Relaxed structures from a DFT study of InGaZnO4 (R3m) with P on 11.1% of the In sites (1.4×10²¹ cm⁻³); crystal with Ga and Zn in separate layers, periodic array of neutral dopants, at the undoped r2SCAN lattice

They can include metastable forms, forms that only their symmetry keeps from distorting, and reference structures, such as a clean host or a free molecule. Many lattices were held, and may come from another functional.

A doped cell (9 Ga, 8 In, 36 O, 1 P and 9 Zn atoms), relaxed in r2SCAN on the undoped crystal's lattice:
63
Lattice="-4.966 8.6013 0 9.932 0 0 4.966 -0.9557 -8.5883" pbc="T T T"
Zn 6.621 1.899 -8.582
O 11.587 0.989 -8.069
O 4.898 6.691 -8.113
O 8.345 6.691 -8.113
O 4.961 0.911 -8.025
O 8.281 0.911 -8.025
O 3.304 3.833 -8.038
O 6.621 3.837 -8.032
O 9.938 3.833 -8.038
O 1.655 6.723 -7.957
O 6.621 7.626 -6.312
Ga 11.587 0.909 -6.107
O 6.621 1.908 -6.055
Ga 3.303 3.827 -6.06
Ga 6.621 3.837 -6.052
Ga 9.94 3.827 -6.06
O 1.655 4.779 -6.083
Ga 4.991 6.71 -6.134
Ga 8.251 6.71 -6.134
Ga 4.954 0.939 -6.044
Ga 8.289 0.939 -6.044
O 3.276 1.89 -6.001
O 9.967 1.89 -6.001
O 4.963 4.829 -6.003
O 8.28 4.829 -6.003
Ga 1.655 6.685 -6.016
O -0.046 7.615 -5.937
O 3.357 7.615 -5.937
O 4.947 0.952 -4.06
O 8.296 0.952 -4.06
O 0.001 3.823 -4.108
O 3.31 3.823 -4.108
O 6.621 3.846 -4.072
O 1.655 6.682 -4.083
O 11.587 0.55 -4.045
O 5.327 6.886 -4.025
O 7.915 6.886 -4.025
In 3.287 1.886 -3.062
In 9.955 1.886 -3.062
In 4.985 4.811 -3.063
In 8.257 4.811 -3.063
In -0.04 7.646 -3.067
In 3.35 7.646 -3.067
P 6.621 7.633 -3.054
In 6.621 1.914 -2.978
In 1.655 4.77 -3.034
O 2.949 -0.204 -2.096
O 10.294 -0.204 -2.096
O 6.621 6.148 -2.064
O 6.621 -0.026 -1.985
O 1.655 2.818 -1.994
O 4.94 2.885 -1.982
O 8.302 2.885 -1.982
O -0.045 5.757 -2.029
O 3.356 5.757 -2.029
Zn -0.01 5.732 -0.051
Zn 3.321 5.732 -0.051
Zn -4.904 8.581 -0.09
Zn -1.717 8.581 -0.09
Zn 6.621 0.003 -0.024
Zn -1.644 2.87 -0.023
Zn 4.954 2.87 -0.023
Zn -3.311 5.795 -0.012

A doped cell (9 Ga, 8 In, 36 O, 1 P and 9 Zn atoms), relaxed in r2SCAN on the undoped crystal's lattice:
63
Lattice="-4.966 8.6013 0 9.932 0 0 4.966 -0.9557 -8.5883" pbc="T T T"
Zn 3.335 1.885 -8.582
Zn 1.662 4.814 -8.545
Zn 3.259 7.622 -8.522
O 8.263 0.943 -8.086
O 3.305 3.833 -8.083
O 9.936 3.863 -8.055
O 4.942 6.687 -8.05
O 4.997 0.944 -7.99
O 11.58 0.967 -8.039
O 6.675 3.818 -8.026
O 1.576 6.709 -8.006
O 8.23 6.677 -8.016
O 9.886 1.939 -6.169
O 4.991 4.742 -6.161
O 3.265 7.667 -6.16
Ga 8.257 0.967 -6.081
Ga 11.572 0.99 -6.061
O 3.341 1.92 -6.148
Ga 3.326 3.818 -6.096
Ga 6.641 3.83 -6.057
Ga 9.936 3.836 -6.063
O 1.666 4.779 -6.108
Ga 4.931 6.681 -6.062
Ga 8.203 6.72 -6.092
O 6.582 7.665 -6.076
Ga 4.96 0.952 -6.04
O 6.607 1.927 -6.045
O 8.286 4.831 -5.972
Ga 1.625 6.692 -6.044
O -0.072 7.622 -5.96
O 1.682 1.183 -4.198
O 3.326 3.818 -4.154
O 4.78 6.551 -4.204
O 4.944 0.936 -4.064
O 8.263 0.964 -4.144
O 0.038 3.807 -4.115
O 6.642 3.855 -4.07
O 1.679 6.672 -4.11
O -1.793 6.763 -3.939
In 3.293 1.924 -3.098
In 4.957 4.788 -3.109
In 9.974 1.837 -3.039
In 6.643 1.904 -3.02
In 8.363 4.698 -3.034
In 1.703 4.751 -3.047
In 0.1 7.617 -3.038
In 3.393 7.649 -3.047
P 7 7.423 -2.863
O 6.605 0 -1.975
O 1.693 2.854 -1.97
O 4.958 2.882 -1.999
O 8.281 2.873 -1.966
O 0.052 5.709 -1.989
O 3.349 5.71 -1.984
O 6.822 5.978 -2.006
O -1.773 8.294 -1.999
O 9.671 0.145 -1.875
Zn 6.6 0.016 -0.012
Zn 9.876 0.011 -0.015
Zn 1.648 2.868 -0.018
Zn 4.954 2.884 -0.009
Zn 0.032 5.721 -0.001
Zn 3.318 5.75 -0.044

A doped cell (9 Ga, 8 In, 36 O, 1 P and 9 Zn atoms), relaxed in r2SCAN on the undoped crystal's lattice:
63
Lattice="-4.966 8.6013 0 9.932 0 0 4.966 -0.9557 -8.5883" pbc="T T T"
Zn 4.974 4.775 -8.577
Zn 8.269 4.775 -8.577
Zn 6.621 7.645 -8.574
Zn 1.655 4.807 -8.547
Zn 0.026 7.639 -8.527
Zn 3.285 7.639 -8.527
O 4.99 0.959 -8.068
O 8.253 0.959 -8.068
O 3.292 3.832 -8.069
O 9.951 3.832 -8.069
O 11.587 0.965 -8.043
O 6.621 3.79 -8.042
O 1.655 6.683 -7.98
O 4.952 6.699 -8.042
O 8.291 6.699 -8.042
Ga 4.972 0.962 -6.069
Ga 8.27 0.962 -6.069
Ga 11.587 0.964 -6.063
O 3.354 1.917 -6.144
O 9.888 1.917 -6.144
Ga 3.314 3.822 -6.075
Ga 6.621 3.818 -6.068
Ga 9.929 3.822 -6.075
O 1.655 4.773 -6.088
O 4.981 4.751 -6.144
O 8.262 4.751 -6.144
O 6.621 7.645 -6.094
O 0.014 7.685 -6.12
O 3.296 7.685 -6.12
O 6.621 1.909 -5.986
Ga 1.655 6.696 -6.031
Ga 4.962 6.691 -6.043
Ga 8.28 6.691 -6.043
O 1.655 1.223 -4.206
O -1.424 6.557 -4.183
O 4.735 6.557 -4.183
O 4.93 0.931 -4.053
O 8.313 0.931 -4.053
O 0.001 3.829 -4.131
O 3.31 3.829 -4.131
O 6.621 3.87 -4.059
O 1.655 6.689 -4.109
In 3.277 1.924 -3.091
In 9.966 1.924 -3.091
In 1.655 4.778 -3.054
In 4.936 4.802 -3.071
In 8.307 4.802 -3.071
In -0.011 7.611 -3.059
In 3.321 7.611 -3.059
In 6.621 1.912 -3.023
P 6.621 7.649 -2.718
O 2.982 -0.185 -1.963
O 10.26 -0.185 -1.963
O 6.621 -0.018 -1.979
O 1.655 2.868 -1.993
O 4.947 2.876 -1.993
O 8.296 2.876 -1.993
O 0.006 5.731 -1.955
O 3.304 5.731 -1.955
O 6.621 6.117 -1.973
Zn 1.655 2.871 -0.05
Zn -1.645 2.87 -0.005
Zn 4.956 2.87 -0.005

A doped cell at another concentration (4 Ga, 3 In, 16 O, 1 P and 4 Zn atoms), relaxed in r2SCAN on the undoped crystal's lattice:
28
Lattice="-3.3106 5.7342 0 6.6213 0 0 0 -3.8228 -8.5883" pbc="T T T"
Zn -1.628 -0.941 -8.558
Zn 1.628 -0.941 -8.558
O -1.667 1.032 -8.054
O 1.667 1.032 -8.054
O 0 -1.987 -8.004
O 3.311 -1.886 -8.015
O 1.587 -0.91 -6.16
O 5.034 -0.91 -6.16
Ga 3.311 -1.828 -6.104
Ga -1.612 0.97 -6.101
Ga 1.612 0.97 -6.101
O 0 1.971 -6.084
Ga 0 -1.957 -6.05
O 3.311 1.801 -5.874
O 3.311 -1.557 -4.275
O 3.311 3.748 -4.12
O -1.347 0.883 -4.027
O 1.347 0.883 -4.027
P 0 1.45 -3.172
In 1.711 -1.112 -3.042
In 4.91 -1.112 -3.042
In 3.311 1.924 -2.909
O 0 0.146 -2.112
O 3.311 0.008 -2.014
O -1.834 2.962 -1.856
O 1.834 2.962 -1.856
Zn 0 0.008 -0.092
Zn 3.311 0.058 -0.032

A doped cell at another concentration (Ga4In3Zn4PO16), relaxed in r2SCAN on the undoped crystal's lattice:
{"group": "R3m", "cell": {"a": 6.621, "c": 25.765}, "sites": [["Ga", "3a", 0, 0, 0.5702], ["Ga", "9b", 0.1667, 0.3334, 0.9015], ["In", "9b", 0.0113, 0.5056, 0.7875], ["O", "3a", 0, 0, 0.0751], ["O", "3a", 0, 0, 0.4852], ["O", "3a", 0, 0, 0.6458], ["O", "3a", 0, 0, 0.9061], ["O", "9b", 0.1694, 0.3387, 0.9795], ["O", "9b", 0.1709, 0.3419, 0.2372], ["O", "9b", 0.1807, 0.3614, 0.8289], ["O", "9b", 0.1975, 0.395, 0.4102], ["P", "3a", 0, 0, 0.7729], ["Zn", "3a", 0, 0, 0.9983], ["Zn", "9b", 0.1685, 0.3371, 0.3324]]}

A doped cell at another concentration (4 Ga, 3 In, 16 O, 1 P and 4 Zn atoms), relaxed in r2SCAN on the undoped crystal's lattice:
28
Lattice="-3.3106 5.7342 0 6.6213 0 0 0 -3.8228 -8.5883" pbc="T T T"
Zn 3.312 1.884 -8.498
O 3.31 -1.885 -8.113
O 0.001 -1.908 -8.044
O -1.605 0.904 -8.002
O 1.608 0.906 -8.001
O 3.313 1.925 -6.194
Ga 3.31 -1.968 -6.111
Ga 0.001 -1.933 -6.064
O 1.685 -1.035 -6.052
O 4.937 -1.037 -6.054
Ga -1.659 0.923 -6.063
Ga 1.661 0.926 -6.062
O 0.001 1.907 -6.093
O 1.816 0.902 -4.205
O 4.808 0.896 -4.206
O 3.31 3.831 -4.086
O -0.002 3.692 -3.939
In 3.315 1.941 -3.178
In 1.603 -0.775 -3.009
In 5.019 -0.777 -3.007
P -0.001 2.399 -2.868
O 3.311 0.167 -1.962
O -1.342 2.954 -2.027
O 1.334 2.959 -2.024
O 0.001 -0.496 -1.748
Zn -1.633 2.861 -0.013
Zn 1.634 2.863 -0.013
Zn 0.001 5.726 -0.003

A doped cell (9 Ga, 8 In, 36 O, 1 P and 9 Zn atoms), relaxed in r2SCAN on the undoped crystal's lattice:
63
Lattice="-4.966 8.6013 0 9.932 0 0 4.966 -0.9557 -8.5883" pbc="T T T"
Zn 11.587 4.724 -8.559
Zn 4.954 4.761 -8.567
Zn 8.288 4.761 -8.567
Zn 4.997 -0.946 -8.521
Zn 8.245 -0.946 -8.521
O 11.587 0.94 -8.067
O 6.621 3.795 -8.052
O 4.943 6.701 -8.058
O 8.3 6.701 -8.058
O 4.948 0.988 -8.039
O 8.294 0.988 -8.039
O 3.326 3.762 -7.983
O 9.917 3.762 -7.983
O 1.655 6.643 -8.037
O 0.025 7.673 -6.156
O 3.285 7.673 -6.156
Ga 11.587 0.883 -6.133
Ga 4.955 0.958 -6.059
Ga 8.288 0.958 -6.059
O 6.621 1.882 -6.054
Ga 6.621 3.807 -6.078
O 1.655 4.771 -6.087
O 4.974 4.757 -6.143
O 8.269 4.757 -6.143
Ga 1.655 6.68 -6.062
Ga 4.944 6.673 -6.05
Ga 8.298 6.673 -6.05
O 6.621 7.612 -6.104
Ga 3.31 3.814 -6.045
Ga 9.933 3.814 -6.045
O 3.255 1.865 -5.948
O 9.988 1.865 -5.948
O -1.457 6.62 -4.183
O 4.768 6.62 -4.183
O 4.94 0.936 -4.079
O 8.303 0.936 -4.079
O 6.621 3.808 -4.146
O -0.003 3.87 -4.109
O 3.313 3.87 -4.109
O 1.655 6.698 -4.13
O 1.655 0.766 -3.936
In 3.335 2.009 -3.08
In 9.907 2.009 -3.08
In -0.005 7.626 -3.079
In 3.315 7.626 -3.079
In 6.621 1.929 -3.047
In 1.655 4.83 -3.016
In 5.013 4.856 -3.034
In 8.229 4.856 -3.034
P 6.621 8.086 -2.829
O 6.621 -0.011 -2.003
O 3.001 0.072 -1.988
O 10.242 0.072 -1.988
O 4.955 2.844 -2.003
O 8.288 2.844 -2.003
O 1.655 2.9 -2.016
O -0.001 5.774 -1.946
O 3.312 5.774 -1.946
O 6.621 5.385 -1.835
Zn 4.981 2.874 -0.061
Zn 8.262 2.874 -0.061
Zn 1.655 2.866 -0.04
Zn 1.655 8.563 -0.028
